First-principles data

orthorhombic La1 Pt1 [Cmcm] by HSE06 => density of states within about 0.2 eV of the Fermi level 0.590 states/eV per atom, mean Fermi velocity 6.431 10⁵ m/s
cubic Cu1 Mg1 Pt1 Ti1 [F-43m], keeping the MgTiPtPd lattice by SOGGA11 => density of states within about 0.2 eV of the Fermi level 0.849 states/eV per atom, mean Fermi velocity 3.030 10⁵ m/s
tetragonal O1 Ti1 Y1 [P4/nmm], keeping the ScTiO lattice by r2SCAN => density of states within about 0.2 eV of the Fermi level 0.774 states/eV per atom
tetragonal As4 Cu1 Zr2 [P-4m2], biaxial ε∥ = -1.5%, (001) plane by OFR2 => density of states within about 0.2 eV of the Fermi level 0.226 states/eV per atom
trigonal Co2 Ni1 Si2 [P3m1], keeping the NiCo₂Ge₂ lattice by LDA => density of states within about 0.2 eV of the Fermi level 0.810 states/eV per atom
monoclinic Na2 Ni1 O4 Zn1 [P2/m], under uniaxial strain of -1.2% in the [100] direction by PBEsol => density of states within about 0.2 eV of the Fermi level 0.387 states/eV per atom, energy relative to the unstrained cell 0.896 meV/atom, uniaxial stress, positive in tension -2.268 GPa
δ-Pd₂Al₃, biaxial ε∥ = +2%, (11-20) plane by LDA (VWN) => density of states within about 0.2 eV of the Fermi level 0.240 states/eV per atom
L10 CoPt by AM05 => density of states within about 0.2 eV of the Fermi level 1.127 states/eV per atom, mean Fermi velocity 3.916 10⁵ m/s, spin polarisation near the Fermi level -62.35 %, largest spin moment on one atom 1.796 μB; vs experiment: ordered moment = 1.7 μB (for Co, on a powder)
rhombohedral C1 Ge4 Si5 [R3m], under uniaxial strain of -1% in the [0001] direction by r²SCAN+SOC => density of states within about 0.2 eV of the Fermi level 0.050 states/eV per atom
orthorhombic B2 Ni1 Y1 [Amm2], under an applied pressure of 6 GPa by HISS => density of states within about 0.2 eV of the Fermi level 0.327 states/eV per atom, mean Fermi velocity 4.241 10⁵ m/s
tetragonal Co1 Fe2 Ni2 Pt1 [P4mm], biaxial ε∥ = -0.8%, (110) plane by PBEsol => density of states within about 0.2 eV of the Fermi level 0.990 states/eV per atom, spin polarisation near the Fermi level -58.97 %, largest spin moment on one atom 2.689 μB, energy relative to the unstrained cell 1.196 meV/atom, mean in-plane stress, positive in tension -2.050 GPa
cubic Al1 Mn1 [Pm-3m], biaxial ε∥ = -0.8%, (110) plane by r²SCAN+SOC => density of states within about 0.2 eV of the Fermi level 0.526 states/eV per atom, largest spin moment on one atom 3.331 μB, largest orbital moment on one atom, in size 0.012 μB; vs experiment: unstrained Al1 Mn1 (τ, P4/mmm): ordered moment = 1.94 μB (for Mn)
CuPd5As [P4/mmm] by PBEsol => density of states within about 0.2 eV of the Fermi level 0.563 states/eV per atom, shear modulus (Hill average) 58.91 GPa, Young's modulus (Hill average) 159.3 GPa, elastic constant C11 240.4 GPa, elastic constant C12 140.8 GPa, elastic constant C13 156.3 GPa
SrPd2Si2 [I4/mmm] by LDA => density of states within about 0.2 eV of the Fermi level 0.570 states/eV per atom
cubic Ag1 Ca1 Mg1 Y1 [F-43m] by HSE06 => density of states within about 0.2 eV of the Fermi level 0.631 states/eV per atom, mean Fermi velocity 5.575 10⁵ m/s, shear modulus (Hill average) 19.33 GPa, Young's modulus (Hill average) 49.96 GPa, elastic constant C11 55.86 GPa, elastic constant C12 32.18 GPa
hexagonal Ge1 In1 N2 Nb4 [P-6m2] by optB86b-vdW => density of states within about 0.2 eV of the Fermi level 0.475 states/eV per atom